## LiIrGa2 (Fm-3m), +1.5% biaxial strain in the (001) plane
r2SCAN results
calculated band-gap energy: 0.00 eV
experiment: unstrained LiIrGa2 (Fm-3m): band gap 0 eV (a metal, no gap)

## RhCoAl2 (P4/mmm), +0.75% uniaxial strain along [100]
SCAN results
calculated band-gap energy: 0.00 eV